Computed values

We ran PBE+D3(BJ) on Sn2GeSe6 (P-31m) and found that its calculated lowest direct bandgap is 0.417 eV. When the (11-20) surface of MgZnO2 (R-3m) (9.0 Å film) is calculated with PBE0@PBE, the calculated lowest direct bandgap is 3.601 eV. In the lab, MgZnO2 (alloy, P63mc) shows a band gap of 4.5 eV (film). When pyrite-type ZnSe2 is calculated with HSE06@PBE, the calculated lowest direct bandgap is 1.879 eV. We ran HSEsol on 4H-Ge (P6_3/mmc) and found that its calculated lowest direct bandgap is 0.583 eV. When a (10-10)-oriented film of LiCl (about 14 Å thick, with F for the outermost Cl) is calculated with revPBE+D3(BJ), the calculated lowest direct bandgap is 6.152 eV. When an isolated sheet of ordered MoS1.5Se0.5 (P2_1/m) (2 layers) is calculated with optB88-vdW, the calculated lowest direct bandgap is 1.555 eV. We ran WC on the (100) GaIn2NAs2 surface (Imm2) (7.8 Å film) and found that its calculated lowest direct bandgap is 0.764 eV. When the (11-20) ordered Cd0.5Zn0.5Se surface (P3m1) (8.4 Å film) is calculated with PBE0@PBE, the calculated lowest direct bandgap is 3.237 eV. Measurements on bulk Cd0.5Zn0.5Se (alloy, F-43m) find a band gap of 2.1 eV (experimental value quoted from Adachi's 2009 compilation). When an isolated sheet of ordered WSe0.25S1.75 (R3m) (1 layer) is calculated with DFT-r2SCAN, the calculated lowest direct bandgap is 1.998 eV. When an isolated sheet of β-GaSe (4 layers) is calculated with PBE+D3, the calculated lowest direct bandgap is 1.283 eV. Experiment gives bulk GaSe (P63/mmc) a smallest direct gap of 1.97 eV (powder, diffuse reflectance). When an isolated sheet of BiSbTe3 (P2/m) (1 layer) is calculated with r2SCAN+D3(BJ), the calculated lowest direct bandgap is 1.159 eV. We ran TPSS on rutile GeO2 and found that its calculated lowest direct bandgap is 1.869 eV. Experiment gives it a band gap of 4.68 eV (rutile, 10 K, optical absorption). When an isolated sheet of 2H-SnS2 (P-3m1) (3 layers) is calculated with HSE06@PBE, the calculated lowest direct bandgap is 2.529 eV. As measured, bulk SnS2 (P-3m1) has a smallest direct gap of 2.88 eV (optical measurement). When the (100) surface of matlockite-type BaFCl (P4/nmm) (8.9 Å film) is calculated with HSE06@PBE, the calculated lowest direct bandgap is 6.377 eV. When the (001) rock-salt MgS surface (Fm-3m) (7.8 Å film) is calculated with DFT-PBE, the calculated lowest direct bandgap is 3.229 eV. We ran r2SCAN+D3(BJ) on an isolated sheet of GaS (R-3m) (1 layer) and found that its calculated lowest direct bandgap is 3.101 eV. Experiment gives GaS (3-layer polytype, R-3m) a band gap of 2.55 eV (film, room-temperature photoluminescence).